Within DFT-r2SCAN, TaNb2Re (Fm-3m, no. 225) is found to have a bulk modulus of 234 GPa. Within DFT-HSE06, Y5Bi2O6F9 (Cm, no. 8) is found to have a MFP below which phonons contribute 50% of κ_lat at room temperature (HSE06, BTE) of 11.6 nm, a κ_L,avg (300 K, isotopically pure, BTE, HSE06) of 1.53 W m⁻¹ K⁻¹ and a four-phonon scattering fraction for heat-carrying phonons at room temperature (BTE, HSE06) of 10.0 %. Within HSE06 with spin-orbit coupling where it matters, LiBiSe2 (P41212, no. 92) (carriers: electrons) is found to have an electron band mass of 0.16 m0. ScTaO4 (I-4m2, no. 119) was studied in DFT-r2SCAN, where its shear modulus equals 58 GPa and its modulus of elasticity equals 157 GPa. epsilon-GaSe was studied in an independent-particle absorption spectrum (r2SCAN, shifted to HSE06's gap), where its theoretical offset of the absorption edge above E_g equals 0.25 eV, its birefringence at 589 nm equals 0.064 and its n at 589 nm equals 2.95. As measured, it has a size of the birefringence of 0.34 (hexagonal, P-6m2, approximate) and a refractive index of 2.993 (at 630 nm, in the basal plane, quoted from Abdullaev 1975). Within DFT-r2SCAN, Nd2BiO2 (I4/mmm, no. 139) is found to have a smallest principal plasma frequency ħω_p of 0.22 eV, a ratio of the second-largest to the largest principal plasma energy of 1, an integrated solar absorptance A_sol of an optically flat surface of 49 %, a visible light transmittance of a film 10 nm thick of 94 %, a LSPR quality factor −ε′/ε″ (λ = 633 nm) of 0.00 and a 633 nm reflectivity of 57 %. Within r2SCAN, from the Fermi surface, Cu3Ge18O32 (Cm, no. 8) is found to have an average plasma frequency ω_p of 1.89 eV. Within DFT-HSE06, Ag2NiGa2Te5 (C2, no. 5) is found to have a theoretical electronic band gap of 1.05 eV. Within DFT-r2SCAN, CoFe3Al8N12 (P3m1) (wavelength: 555, thickness: 200) is found to have a smallest principal plasma frequency ħω_p of 0.00 eV, a ratio of the second-largest to the largest principal plasma energy of 0.94, a 555 nm reflectivity of 26 %, a LSPR quality factor −ε′/ε″ (λ = 555 nm) of 0.00, a perceptual lightness L* of 58 and an a* of 2. NaIrO2 (R-3m) was studied in DFT-r2SCAN, where its volume equals 11.1 Å^3/atom. Ag2ZnSiO4 (P21/c, no. 14) was studied in DFT-r2SCAN, where its crystal density equals 6.01 g/cc, its formation energy ΔE_cp relative to the most competing phases equals 10 meV/atom and its cohesive energy equals 4.51 eV per atom. Within DFT-HSE06, CuInS2 (Pmc21, no. 26) is found to have a theoretical E_g^dir of 1.19 eV. In experiments on CuInS2 (chalcopyrite, I-42d), the band gap is 1.53 eV (single crystal, 300 K, spectroscopic ellipsometry).